Computed values

Crystal	Symmetry	Case	Theory	Remark	Result	observed
Cd5Ge3H	I4/mcm	-	PET-OMAD-S (machine-learned potential)	-	lowest ω_opt(Γ) (< 0 if imaginary) -48.10 cm-1	-
HfSe8TaZr2	C2/m, #12	+2.4% [001]/[010] shear strain	r²SCAN+D3(BJ)	doubtful	DOS within ~0.4 eV of EF 0.251 states/eV per atom	-
Ag6Eu3Pb5	Pmmn, #59	-	PBE+U	-	highest spin moment of any atom 6.760 μB	-
MoNbS4	-	freestanding sheet	DFT (PBEsol)	-	mean nearest-neighbour distance 2.409 Å; geometric thickness (center to center of the outermost atoms) 3.117 Å; unit-cell edge length a 3.233 Å; lattice constant b 5.604 Å; mean distance between the niobium site and the 6 closest atoms 2.442 Å	-
ordered Ge0.5Si2.5N4	Pm, #6	-1.5% [010] uniaxial strain	DFT (PBE)	-	lowest ω_opt(Γ) (< 0 if imaginary) 154.6 cm-1	-
Ga3InSe3Te	P3m1, #156	-	PBE+D3(BJ)	-	mean atomic volume 27 Å³/atom	-
SSeSn	Cc, #9	-	DFT (PBE)	-	conduction-band effective mass 0.33 m_0	-
hexagonal tungsten disilicide	P6222, #180	-3% equibiaxial strain in (0001)	DFT (PBE)	-	mean atomic volume 13 Å³/atom	unstrained WSi2 (I4/mmm): volume = 13.48 Å³/atom (diffraction)
kochkarite (Bi4PbTe7)	-	+1.5% equibiaxial strain in (0001)	GFN1-xTB (tight binding)	-	mean atomic volume 30 Å³/atom	-
CdHgSTe	P3m1, #156	-	Stillinger-Weber (force field)	-	mean atomic volume 29 Å³/atom	-
CGe3Si4	P-43m, #215	ε = +3% along [111], all other strain components zero	SevenNet-0 (machine-learned potential)	-	E(ε) − E(0) 6.901 meV atom⁻¹; axial stress under uniaxial loading (tensile positive) 3.950 GPa	-
B20 cobalt monogermanide	P213, #198	+3.6% [001]/[110] shear strain	DFT (PBEsol)	-	E(ε) − E(0) 4.655 meV atom⁻¹; τ_shear 3.441 GPa	-